Computed values

We ran HSE06 on monoclinic Ga$_{24}$MgN$_{24}$O$_{24}$Zn$_{23}$ [Cm] and found that its calculated bandgap is 1.82 eV. When cubic Laves phase lanthanum dialuminide is calculated with r2SCAN, the γ (most stable face and termination) is 0.99 J/m^2 and the WF of the most easily formed facet in its most stable termination is 2.97 eV. We ran band alignment in G0W0 (on r²SCAN's bands) on a (10$\bar{1}$) slab of two-layer pseudowollastonite (calcium metasilicate) and found that its G₀W₀ ionization energy (IE) of the lowest-energy facet is 9.68 eV and its E$_{vac}$ − E$_{CBM}$ (G0W0, most stable face) is 1.71 eV. We ran r2SCAN on tetragonal Ca$_{5}$Ni$_{2}$Sb [I4/mcm] and found that its density ρ is 3.38 g cm⁻³, its E$_{hull}$ (compound itself excluded from the hull) is 53 meV/atom, its E$_{coh}$ per atom is 3.19 eV/atom and its DOS at the Fermi level is 0.51 per eV per atom. We ran r2SCAN on monoclinic InLu$_{7}$O$_{32}$Y$_{8}$ [Cm] and found that its magnetization M is 0.00 μ_B/atom. When orthorhombic F$_{2}$NP [Cmc2$_{1}$] is calculated with r²SCAN+rVV10, the volume per atom is 13.2 Å³ per atom. As measured, F2NP (Cmc21) has a volume of 14.20 Å³/atom (diffraction). We ran r2SCAN on orthorhombic InNb$_{12}$Sn$_{3}$ (111) [Pmmm] and found that its surface formation energy is 2.05 J/m^2. We ran r²SCAN+rVV10 on rhombohedral GaSeSi (0001) [R$\bar{3}$m] and found that its surface formation energy is 0.13 J/m^2. We ran r2SCAN on orthorhombic GeSiTi (010) [Cmcm] and found that its surface formation energy is 1.16 J/m^2. We ran r2SCAN on C14 Laves phase Cu$_{3}$Mg$_{2}$Si (10$\bar{1}$2) (remark: on (10−12), next to Cu, Mg and Si) and found that its adsorption energy ΔE$_{ads}$ of H$_{2}$ dissociated into neighboring fragments, calculated with r2SCAN is -0.15 eV. When TaW15B16 [C2] is calculated with r2SCAN, the modulus of rigidity is 207 GPa and the Young's modulus is 521 GPa. When monoclinic GaLaSe$_{2}$ [Pm] is calculated with r2SCAN, the E$_{f}$ is -1.60 eV/atom. We ran r²SCAN+rVV10 on monoclinic F$_{7}$Na$_{3}$Sn [Cm] and found that its density ρ is 3.69 g cm⁻³, its E$_{hull}$ (compound itself excluded from the hull) is 27 meV/atom and its E$_{coh}$ per atom is 4.13 eV/atom. We ran r2SCAN on FeB-type hafnium monosilicide (210) [Pnma] and found that its r2SCAN E$_{ads}$(H$_{2}$, molecular) is -0.37 eV. We ran HSE06 on orthorhombic AsCdP [I2$_{1}$2$_{1}$2$_{1}$] and found that its magnetization M is 0.00 μ_B/atom. When rhombohedral Hf$_{4}$N$_{5}$U [R$\bar{3}$m] is calculated with r2SCAN, the volume per atom is 12.2 Å³ per atom. We ran HISS on delafossite AgO$_{2}$Sc and found that its HISS-predicted energy gap is 4.25 eV and its calculated E$_{g}$^dir − E$_{g}$ (HISS) is 0.48 eV. In experiments on it, the optical gap is 3.8 eV (powder, diffuse reflectance). We ran r2SCAN on a neutral Ca vacancy in triclinic CaGe$_{2}$O$_{5}$ and found that its vacancy-induced change in total magnetic moment is 2 μ_B. We ran r2SCAN on zircon-type yttrium orthovanadate and found that its separation between the self-trapped electron level and the bottom of the conduction band is 1.28 eV and its E$_{ST}$ (electron) is 0.39 eV. When cubic LiPd$_{3}$ [Pm$\bar{3}$m] is calculated with r2SCAN, the magnetization M is 0.00 μ_B/atom. When orthorhombic GaLa$_{2}$Pt$_{3}$Si$_{4}$ (211) [Ibam] is calculated with r2SCAN, the surface formation energy is 1.33 J/m^2. We ran r²SCAN+rVV10 on rhombohedral C$_{2}$SSc$_{4}$ [R$\bar{3}$m] (remark: the magnetic order is undecided) and found that its magnetization M is 0.05 μ_B/atom. We ran RPBE on monoclinic B$_{4}$Fe$_{9}$Ir$_{3}$ (11$\bar{1}$) [Pm] and found that its DFT-RPBE adsorption energy E$_{ads}$ of H is -0.62 eV, its CO adsorption energy (RPBE) is -1.552 eV and its RPBE ΔΔE_ads (H − CO) is 0.93 eV. When hexagonal Ge$_{6}$V$_{6}$Y [P6/mmm] is calculated with r2SCAN, the volume per atom is 15.3 Å³ per atom. We ran r2SCAN on orthorhombic Co$_{5}$GeMn$_{6}$ [Cmmm] and found that its volume per atom is 12.1 Å³ per atom. We ran r2SCAN on triclinic Cr$_{7}$MoO$_{32}$Sr$_{8}$ (111) [P1] (NM calculation) and found that its surface formation energy is 0.36 J/m^2. When monoclinic SeSn$_{4}$Te$_{3}$ [P2/c] is calculated with r²SCAN+rVV10, the E$_{f}$ is -0.31 eV/atom. We ran r²SCANh on tetragonal AgCuSnTe$_{4}$Zn [I$\bar{4}$] and found that its volume per atom is 30.2 Å³ per atom. We ran the study of a defect (r²SCAN, against HSE06's band edges) on interstitial Au in Al4GeO8 [C2/m] and found that its energy of formation of the defect with the Fermi energy at the gap centre, in the growth limit that favours it is 3.49 eV and its Au_i formation energy (E$_{F}$ at midgap, elemental Au reference) is 3.49 eV. We ran r²SCAN, against HSE06's band edges on Cl in an interstitial position in tetragonal BeP$_{2}$Sn [I$\bar{4}$2d] and found that its donor ionization energy ΔE$_{D}$ from the conduction band edge is 0.20 eV, its acceptor ionization energy is 1.44 eV and its min(E$_{T}$ − E$_{V}$, E$_{C}$ − E$_{T}$) for the deepest defect level is 0.20 eV. When monoclinic In$_{7}$O$_{32}$V$_{8}$Zr [C2/m] is calculated with PBEsol, the modulus of rigidity is 40 GPa and the Young's modulus is 102 GPa. When the (10-14) surface of Pr2InTe [R-3m] is calculated with r²SCAN+rVV10, the work function is 3.62 eV.